Simulation summary

[HSEsol] rock-salt AgCl (Fm-3m): isotropic shear modulus = 9.50 GPa, isotropic Young's modulus = 26.9 GPa, isotropic Poisson's ratio = 0.416, elastic constant C11 = 73.6 GPa, elastic constant C12 = 42.9 GPa, elastic constant C13 = 42.9 GPa; vs lab value: shear modulus = 8.1 GPa (rock salt, 300 K, Hill average of single-crystal constants, ultrasonic pulse), Young's modulus = 20 GPa, Poisson's ratio = 0.414 (isotropic average of measured elastic constants), C11 = 60 GPa (single crystal, 298 K), C12 = 36.2 GPa (single crystal, 293 K, ultrasonic)
[PBE+U] spinel MnFe2O4 (Fd-3m): energy of formation = -1.8 eV/atom; vs lab value: formation enthalpy = -1226.3 kJ/mol (298 K)
[BLYP] A15 IrTi3 (Pm-3n): lattice constant a = 5.071 Å; vs lab value: a = 5.012 Å (experimental value quoted from ICSD 641115)
[B3LYP] triclinic CuWO4 (P-1): bulk modulus = 82 GPa; vs lab value: bulk modulus = 139 GPa (triclinic cuproscheelite, high-pressure powder x-ray diffraction)
[PBE] ZrCl3 (P63/mcm): lattice constant a = 7.260 Å, lattice constant c = 6.074 Å; vs lab value: a = 6.384, c = 6.134 Å (β)
[rVV10] Ag2BaS4Sn (I222): lattice constant a = 6.933 Å, lattice constant b = 7.267 Å, lattice constant c = 8.180 Å; vs lab value: a = 6.854, b = 7.127, c = 8.117 Å (diffraction, on the paper's own axes)
[vdW-DF-cx] Cl4Te (C2/c): energy of formation = -0.8 eV/atom; vs lab value: formation enthalpy = -323.8 kJ/mol (298.15 K)
[TASK] marcasite-type OsSb2, structure relaxed at the r²SCAN level: theoretical least direct gap = 1.11 eV
[r2SCAN+D3] Ba2EuO6Sb (Fm-3m): volume = 15 Å³/atom; vs lab value: volume = 15.29 Å³/atom (diffraction)
[BLYP] Cr2O3 (R-3c): highest phonon at Γ with LO-TO splitting = 624 cm⁻¹
[r2SCAN+D4] B2 GdRh: spin moment of Gd = 7.08 μB, spin moment of Rh = 0.34 μB
[r2SCAN0] β-Ga2O3: elastic constant C33 = 388 GPa, elastic constant C44 = 59.6 GPa, elastic constant C66 = 106 GPa
[r2SCAN] NaCl-type INa: energy of formation = -1.5 eV/atom; vs lab value: formation enthalpy = -287.7 kJ/mol (compiled standard enthalpy)
[r2SCAN0] TiCl4 (P21/c): volume = 32 Å³/atom; vs lab value: volume = 29.62 Å³/atom (150 K, diffraction)
[HSEsol] rocksalt CTi (Fm-3m): volume = 10 Å³/atom; vs lab value: volume = 10.13 Å³/atom (diffraction)
[vdW-DF2] Na2MoO4 (Fd-3m): lattice constant a = 9.229 Å; vs lab value: a = 9.108 Å (spinel, 298 K)